DFT results

L12 LaPd3 (Pm-3m) / LDA+SOC / calculated E_gap: 0.0 eV [experiment: band gap 0 eV (a metal, no gap)]
matlockite-type bismuth oxide bromide / r²SCAN+D3(BJ) / harmonic average of the effective mass of holes over crystal directions: 0.987 m₀
SeF6 (Im-3m), at 6 GPa / HSE06+D3 (remark: doubtful) / harmonic average of the effective mass of holes over crystal directions: 4.625 m₀
Cu8SnGe (P422) / PBEsol+SOC / volume per atom: 14 A^3/atom
Cs4Na2SbP (P-6m2) / PBEsol / C13: 8.68 GPa / C33: 13.94 GPa / C44: 9.47 GPa / Poisson's ratio (Voigt–Reuss–Hill average): 0.264 / polycrystalline longitudinal sound velocity: 2.426 km/s / transverse sound velocity vt of the polycrystalline aggregate: 1.373 km/s
alpha-Sn (Fd-3m) / PBEsol / DOS near EF (about ±0.2 eV): 0.069 states/eV per atom / Hill-averaged shear modulus GH: 22.16 GPa / isotropic Young's modulus in the Voigt–Reuss–Hill (VRH) scheme: 56.53 GPa / C11: 62.45 GPa / C12: 31.69 GPa / C44: 28.31 GPa [experiment: C11 69 GPa (cubic, single crystal), C12 29 GPa (diamond), C44 36.2 GPa (inelastic neutron scattering); Sn (I41/amd): shear modulus 18 GPa (cast); Sn (β (tetragonal), I41/amd): Young's modulus 44 GPa]
Mg2Co2Ge (P4/mbm) / PBEsol+SOC / DOS near EF (about ±0.2 eV): 0.747 states/eV per atom / highest spin moment of any atom: 0.102 μ_B / largest magnitude of the atomic orbital moment μL: 0.002 μ_B
Li2MgSiS2Te2 (C2) / HSE06 / calculated E_gap: 3.1 eV
Sn4Se5S (C2/m) / PBEsol / DOS near EF (about ±0.2 eV): 0.319 states/eV per atom
Mg3Cd2ZnSe6 (P3m1) / r2SCAN / harmonic average of the effective mass of holes over crystal directions: 0.481 m₀
SrPdBr6 (R-3) / HSE06 / calculated direct gap Eg,dir: 1.934 eV / Hill-averaged shear modulus GH: 8.24 GPa / isotropic Young's modulus in the Voigt–Reuss–Hill (VRH) scheme: 21.69 GPa / C11: 29.23 GPa / C12: 10.98 GPa / C13: 15.50 GPa
Fe9Co2Pd (P4/mmm) / r2SCAN / polycrystalline longitudinal sound velocity: 6.048 km/s / transverse sound velocity vt of the polycrystalline aggregate: 3.298 km/s / Debye temperature from elastic constants: 478.8 K
TiZrCN (P4mm) / r2SCAN / real refractive index (589 nm): 2.246 / real refractive index (193 nm): 2.085 / extinction coefficient k at 193 nm: 1.937
Ti4NiAg (P4/mmm), biaxial ε∥ = +2%, (110) plane / r²SCAN+rVV10 / volume per atom: 16 A^3/atom
PtTe (R-3m) / TASK / DOS near EF (about ±0.2 eV): 0.413 states/eV per atom / average Fermi velocity: 8.868 10⁵ m/s
K2CaH4 (I4/mmm) / LDA / electron band mass: 0.93 m₀
LuScTa2O8 (P2) / r2SCAN / electron band mass: 1.80 m₀
C16H4I4N4 (P-1), at 1.5 GPa / HSE06+D3(BJ) / calculated direct gap Eg,dir: 1.877 eV
Ba2CaSe2F2 (P-4m2) / SevenNet-0+D3(BJ) (machine-learned potential) / bulk modulus B: 42 GPa
boron monoselenide (P-3m1) / r²SCAN+D3(BJ) / volume per atom: 16 A^3/atom
Co3Ga2Al2 (R-3m) / PET-OMat-S (machine-learned potential) / Hill-averaged shear modulus GH: 74.54 GPa / isotropic Young's modulus in the Voigt–Reuss–Hill (VRH) scheme: 190.3 GPa / C11: 256.2 GPa / C12: 94.14 GPa / C13: 78.81 GPa / C33: 260.0 GPa
Pb4Se3Te (P4mm) / rev-vdW-DF2 / theoretical density: 8.057 g/cm^3 / mean nearest-neighbour distance: 3.052 Å / lattice parameter a: 4.425 Å / lattice parameter c: 12.56 Å / average nearest-neighbor distance at the 3-coordinate Pb site: 3.102 Å
C4H6S2 (P21/c) / DD-RSH-CAM / calculated direct gap Eg,dir: 4.412 eV
MgHg3Se3Te (P3m1) / Hartree-Fock / calculated direct gap Eg,dir: 5.404 eV
RbScGaF7 (Immm) / SevenNet-l3i5+D3(BJ) (machine-learned potential) / transverse sound velocity vt of the polycrystalline aggregate: 2.996 km/s / Debye temperature from elastic constants: 416.4 K
Hf3PbO (Cmcm) / SevenNet-0 (machine-learned potential) / bulk modulus B: 137 GPa
ZrPt2S4Te2 (C2/m) / TASK / calculated E_gap: 0.3 eV
Mo3VSe3Te5 (P3m1) / MS1 / net spin moment: 0.1 μ_B/atom
YRh2GaSn (P4/nmm) / AM05 / calculated E_gap: 0.0 eV
orthorhombic indium vanadate, under an applied pressure of 5 GPa / BLYP / volume per atom: 14 A^3/atom [experiment: InVO4 (Cmcm) at ambient pressure: volume 13.53 Å³/atom (diffraction)]
C4H15B11Br6Ge (P-1) / rVV10 / lowest ω_opt(Γ) (< 0 if imaginary): 22.77 cm-1
Sr4GaSi3 (Pmm2), [001] axis strained uniaxially by -1% / r2SCAN / DOS near EF (about ±0.2 eV): 0.263 states/eV per atom / energy relative to the unstrained structure: 0.660 meV atom⁻¹ / axial stress under uniaxial loading (tensile positive): -0.699 GPa